First-principles data

HSE06 run on KZn2BSe3Cl2 in R32 finished: calculated VBM–CBM gap = 3.5 eV
LDA run on MnIn in No. 191, uniaxial strain ε = -1% along [11-20] finished: density of states N(E) averaged over approximately EF ± 0.2 eV = 1.205 states/eV per atom, spin polarisation in the vicinity of the Fermi level = -59.10 %, largest on-site spin moment = 3.181 μB
TM run on TiAg in No. 51 finished: net magnetization = 0.5 Bohr magnetons per atom
PBEsol run on Bi3Sb2S in P-3m1 finished: K0 = 61 GPa
r2SCAN+SOC run on Nb3WCN2 in No. 44 finished: calculated VBM–CBM gap = 0.0 eV
r2SCAN run on Mo4N3 in No. 139 finished: mass density = 9.221 g/cm^3, average nearest-neighbour interatomic distance = 2.122 Å, cell length a = 4.261 Å, unit-cell parameter c = 8.447 Å, average distance from the Mo site to its first coordination shell = 2.146 Å
PBEsol run on NaFeI4 in No. 82 finished: net magnetization = 0.0 Bohr magnetons per atom
PET-OMAD-S (machine-learned potential) run on rutile SnO2 in No. 136, uniaxial strain ε = -1.5% along [110] finished: atomic volume = 12 Å³/atom [lab value: unstrained SnO2 (P42/mnm): volume = 11.91 Å³/atom (diffraction)]
HSEsol run on Sr4CoAu in No. 123 (remark: doubtful) finished: spin polarisation in the vicinity of the Fermi level = -6.21 %
HSE06 run on Ti4MoAl in No. 123 finished: atomic volume = 16 Å³/atom
rVV10 run on HfZrS3Se in No. 6, uniaxial strain ε = -1% along [001] finished: lowest optical phonon frequency at Γ (imaginary shown as negative) = 60.27 cm-1
HSE06 run on BaSrNi2Ru2Ge4 in C222 finished: atomic volume = 20 Å³/atom
PBEsol run on TiCu2Al in No. 225, (001)-plane biaxial strain: +0.8% (remark: without LO-TO splitting) finished: highest Γ-point phonon frequency = 299 cm-1
vdW-DF-cx run on α-MoTe2, applied [11-20]–[0001] shear of +1.2% finished: calculated VBM–CBM gap = 0.6 eV [lab value: MoTe2 (P63/mmc): band gap = 0.85 eV (ionic gate spectroscopy)]
PBEsol0 run on Ag2O in Fm-3m (remark: doubtful: the run may have ended in a false, metastable or unconverged electronic or spin state) finished: calculated minimum direct energy gap = 0.620 eV [lab value: Ag2O (Pn-3m): band gap = 1.2 eV (300 K)]
MACE-MPA-0 (machine-learned potential) run on Hf3TiIn in Imm2, +1% uniaxial strain along [100] finished: strain energy per atom = 0.463 meV atom⁻¹, σ_uniaxial (tensile > 0) = 0.679 GPa
r2SCAN run on CsCa4P2As in No. 123 (remark: without LO-TO splitting) finished: highest Γ-point phonon frequency = 284 cm-1
HSE06 run on CaNi2GaSi in No. 107 (remark: without LO-TO splitting) finished: highest Γ-point phonon frequency = 366 cm-1
HSE06 run on Ti2WNi in No. 225 finished: calculated VBM–CBM gap = 0.0 eV
DD-RSH-CAM run on NaInAs2O7 in C2 finished: calculated minimum direct energy gap = 6.958 eV
r2SCAN+D3(BJ) run on LiYCl4 in No. 12, uniaxial strain ε = +2% along [010] finished: calculated minimum direct energy gap = 4.373 eV
PBEsol run on MoPd6Al in No. 123 finished: C13 = 165.7 GPa, C33 = 299.1 GPa, C44 = 112.5 GPa, largest on-site spin moment = 0.473 μB, VRH Poisson's ratio = 0.310, polycrystalline P-wave velocity = 5.521 km/s
r2SCAN run on MnPtH6 in R-3 finished: net magnetization = 0.0 Bohr magnetons per atom
MS2 run on MgAg2GeSSe3 in No. 8, in the unit cell of MgAg2SiSSe3 finished: calculated VBM–CBM gap = 0.7 eV